Calculated properties

Calculations on ordered Mo0.75W0.25O3 [P1] with HISS yield a theoretical band gap Eg of 3.45 eV.
Calculations on TiAg2BaF8 [P2/m] (2 GPa) with PBEsol yield a theoretical band gap Eg of 1.75 eV.
Calculations on ordered Ga0.5Al0.5P [R3m] with r2SCAN yield an E − E(P-4m2) of -1.05 meV per atom.
With r2SCAN, we obtain for Al2ZnY3 [P4/mmm] (fixed Sc3ZnAl2 cell) a ρλ figure of merit for c-axis transport of 28.63 10⁻¹⁶ Ω m².
With rMS-RPBEl, we obtain for NbVN2 [Pmm2] (1 + 1 superlattice) a near-Fermi-level density of states (DOS, window half-width ≈ 0.4 eV) of 0.170 states/eV per atom.
Calculations on Ge5SSe2Te2 [R3m] (+2% biaxial strain in the (0001) plane) with r2SCAN yield a lowest zone-centre optic mode frequency (negative when imaginary) of 31.69 cm⁻¹.
With LDA, we obtain for SnBr2I2 [C2/c] a conduction-band effective mass of 0.48 m0.
Calculations on PtHf3Se8 [P-3m1] ((0001) biaxial strain, ε = +1.6%) with r2SCAN+D3(BJ) yield a volume of 24.8 Å^3/atom.
With PBEsol+DMFT, we obtain for ZnTi2N [R-3m] a largest local d moment surviving at long times in the paramagnet of 0.126 Bohr magnetons, a maximum equal-time d-shell moment of 1.577 Bohr magnetons and a m*/m_band of 1.188.
Calculations on Cu2ZnAu3Ni6 [C2/m] with PBEsol+DMFT yield a largest local d moment surviving at long times in the paramagnet of 0.308 Bohr magnetons, a maximum equal-time d-shell moment of 0.996 Bohr magnetons and a m*/m_band of 2.178.
With r2SCANh, we obtain for Ag2SrTe2 [P-3m1] (fixed CaAg2Te2 cell) a theoretical minimum direct energy gap of 2.016 eV.
With WC, we obtain for AlRhPdZn [F-43m] (remark: without LO-TO splitting) a maximum zone-center phonon frequency (no LO-TO splitting) of 293 cm⁻¹.
Calculations on Ga6InP4Sb3 [Cm] with HSE06 yield a unit cell dimension a of 13.68 Å, a unit cell dimension b of 4.095 Å, a c-axis lattice parameter of 12.27 Å, a D_calc of 4.963 g/cc, an average nearest-neighbor distance ⟨dNN⟩ of 2.442 Å and a cell angle beta (conventional cell) of 95.54 degrees.
Calculations on mercury selenide [P3221] (uniaxially strained by -1.5% along [1-100]) with SevenNet-l3i5 (machine-learned potential) (remark: without LO-TO splitting) yield a maximum zone-center phonon frequency (no LO-TO splitting) of 216 cm⁻¹. In the lab, unstrained HgSe (F-43m) shows a highest zone-centre phonon of 133 cm⁻¹ (90 K, Raman scattering).
Calculations on ordered Ga0.5Al1.5NP [P3m1] with optB88-vdW yield an E_form of -0.72 eV per atom.
With MACE-MPA-0 (machine-learned potential), we obtain for LuScGe2 [Amm2] an E_form of -0.81 eV per atom.
With r2SCAN+D4, we obtain for Al6N4PAs [P3m1] a volume of 13.4 Å^3/atom.
Calculations on AlAuS2 [R-3m] with rMGGAC yield a conduction-band effective mass of 0.32 m0.
With r2SCAN, we obtain for Pt2KAs2 [I4/mmm] a D_calc of 8.330 g/cc, an average nearest-neighbor distance ⟨dNN⟩ of 2.711 Å, a unit cell dimension a of 4.378 Å, a c-axis lattice parameter of 12.04 Å and a ⟨dNN⟩ (Pt site, 4-fold coordination) of 2.490 Å.
Calculations on ordered CsNa0.5Li0.5Te0.75Se0.25 [Fmm2] with r2SCAN+D3(BJ) yield a harmonic average of the effective mass of holes over crystal directions of 0.935 m0.
With r2SCAN, we obtain for PdCs2H4 [P42/mnm] (uniaxial strain ∥ [001]: +3.6%, transverse dimensions constant) a strain energy Es of 1.647 meV per atom and a uniaxial stress (tension positive) of 0.588 GPa.
With r2SCAN, we obtain for PtNiMnSc [F-43m] a near-Fermi-level density of states (DOS, window half-width ≈ 0.2 eV) of 0.637 states/eV per atom, a ⟨vF⟩ of 5.081 10⁵ m/s, a spin polarisation of the electronic states near the Fermi level of -24.24 % and a maximum local spin moment of 4.185 Bohr magnetons.
Calculations on InIrBe4 [F-43m] with SevenNet-0+D3(BJ) (machine-learned potential) yield a bulk modulus of 229 GPa.
With SCAN, we obtain for RuVHf4 [P4/mmm] (remark: not the ground state) a magnetic moment per atom of 0.60 Bohr magnetons per atom.